orthorhombic ordered Mg₀.₅Cd₀.₅O [No. 59] by r2SCAN -> lowest optical-branch frequency at the BZ center (negative for an imaginary mode) 97.24 cm⁻¹, directionally averaged lattice thermal conductivity κL at 300 K 6.711 W/mK, average lattice thermal conductivity of the isotopically pure crystal at 300 K 6.770 W/mK
quaternary Heusler MnCoNiSn by WC -> magnetization M 1.19 μB per atom [lab value: saturation moment per atom = 1.2 μB (5 K, magnetisation isotherm to 50 kOe)]
Bi2ScAlO6 [R3] by HSE06 -> calculated lowest direct bandgap 4.155 eV
tetragonal RhGe₂ [No. 140] by HSE06 -> electronic density of states near the Fermi level (within about 0.2 eV) 0.332 states/eV per atom, G_VRH 56.07 GPa, E_Hill 150.7 GPa, elastic constant C11 282.3 GPa, elastic constant C12 108.4 GPa, elastic constant C13 98.32 GPa
tetragonal AgCuAl₄ [No. 123] by MACE-MPA-0 (machine-learned potential) -> formation energy per atom -0.09 eV per atom
tetragonal Mo₂WAl [No. 123] by RPA@r2SCAN -> formation energy per atom 0.03 eV per atom
Pb2GeSn [Pmm2], at 4.5 GPa by r2SCAN -> electronic density of states near the Fermi level (within about 0.2 eV) 0.178 states/eV per atom
V3MoSi2Ge2 [Pmm2], on the lattice of Ti3MoSi2Ge2 by r2SCAN -> electronic density of states near the Fermi level (within about 0.2 eV) 0.823 states/eV per atom
trigonal GePb₂Te₃ [No. 164] by HSE06 -> average volume per atom 31.7 Å³ per atom
monoclinic KHS [No. 11], +2.4% biaxial strain in the (001) plane by PET-OMAD-S (machine-learned potential) -> average volume per atom 23.2 Å³ per atom
SrPtZn [P63/mmc] by PBEsol -> ρλ figure of merit for c-axis transport 23.27 10⁻¹⁶ Ω m², Poisson's ratio (Voigt–Reuss–Hill average) 0.320, aggregate compressional wave velocity VP 3.479 km/s, shear sound speed (polycrystalline) 1.792 km/s, θD^el 210.7 K
orthorhombic B₄P₂AsSb [No. 25] by r2SCAN -> unit cell dimension a 3.368 Å, b-axis lattice constant 6.745 Å, unit cell dimension c 4.794 Å, ρ 4.603 g/cm^3, mean NN distance 2.031 Å, shortest center-to-vertex distance in the P coordination polyhedron 1.992 Å
tetragonal Mo₄PdSi₅ [No. 123] by r2SCAN+SOC -> formation energy per atom -0.11 eV per atom
Ti2GeSi3 [P4/nmm] by PBEsol -> calculated band gap 0.00 eV
tetragonal IrNiGe [No. 129] by r2SCAN -> ρλ figure of merit for c-axis transport 8.856 10⁻¹⁶ Ω m²
β-SnTe, +2% biaxial strain in the (111) plane by PBEsol+SOC -> strain energy per atom 5.070 meV atom⁻¹, half-trace of the in-plane stress tensor (compression negative) 1.288 GPa
tetragonal SrAu₂Si₂ [No. 139], on the lattice of LaAu2Si2 by r2SCAN (remark: without LO-TO splitting) -> highest optical phonon frequency at Γ 385 cm⁻¹
orthorhombic SnSi₅C₆ [No. 25] by r2SCAN -> lowest optical-branch frequency at the BZ center (negative for an imaginary mode) 143.4 cm⁻¹, directionally averaged lattice thermal conductivity κL at 300 K 140.8 W/mK, average lattice thermal conductivity of the isotopically pure crystal at 300 K 165.0 W/mK
rhombohedral AlPt₂Zn₂Ga₂ [No. 166], on the lattice of MgPt2Zn2Ga2 by HSE06 -> calculated band gap 0.00 eV
hexagonal Zr₄InO₂S [No. 187] by r2SCAN -> phonon-induced electrical resistivity parallel to the basal plane at 300 K 168.8 μΩ cm, phonon-limited resistivity along the c axis at 300 K 164.8 μΩ cm, electron-phonon coupling strength λ 1.081, electronic mean free path at T = 300 K 1.528 nm
tetragonal CaTa₂O₆ [No. 123] by r2SCAN (remark: doubtful) -> effective mass of electrons 0.44 m_e
tetragonal Fe₂AlSi [No. 123] by MACE-MPA-0 (machine-learned potential) -> formation energy per atom -0.45 eV per atom
monoclinic RbBaBO₃ [No. 12] by r2SCAN -> average volume per atom 16.5 Å³ per atom
tetragonal HfMoGa [No. 107] by r2SCAN -> formation energy per atom -0.24 eV per atom
rhombohedral LaHBrI [No. 160] by HSE06+D3 (remark: without LO-TO splitting) -> highest optical phonon frequency at Γ 956 cm⁻¹
rhombohedral Lu₂Se₃ [No. 167] by PET-MAD-S 1.6 (machine-learned potential) (remark: without LO-TO splitting) -> highest optical phonon frequency at Γ 200 cm⁻¹
orthorhombic B₃N₂P [No. 44], -0.5% biaxial strain in the (100) plane by PET-MAD-S 1.6 (machine-learned potential) -> strain energy per atom 0.765 meV atom⁻¹, half-trace of the in-plane stress tensor (compression negative) -3.349 GPa
delafossite PdCoO2 [R-3m], +1.5% uniaxial strain along [0001], other dimensions held by r2SCAN -> bulk resistivity at room temperature 5.2 μΩ cm [lab value: unstrained PdCoO2 (delafossite, R-3m): resistivity = 2.6 μΩ cm (in the basal plane, 300 K, transport)]
CdIn2S4 [I4/m] by r2SCAN (remark: without LO-TO splitting) -> highest optical phonon frequency at Γ 346 cm⁻¹ [lab value: CdIn2S4 (spinel, Fd-3m): highest zone-centre phonon = 366 cm⁻¹ (single crystal, Raman, A1g mode)]
rhombohedral Ta₂GaB [No. 160], on the lattice of Ta2GaC by r2SCAN+rVV10 -> electronic density of states near the Fermi level (within about 0.2 eV) 0.276 states/eV per atom, ⟨vF⟩ 5.674 10⁵ m/s
tetragonal HfTiAg [No. 129] by r2SCAN (remark: without LO-TO splitting) -> highest optical phonon frequency at Γ 281 cm⁻¹
monoclinic Al₄BNPAs₃ [No. 8] by PBEsol -> lowest optical-branch frequency at the BZ center (negative for an imaginary mode) -635.9 cm⁻¹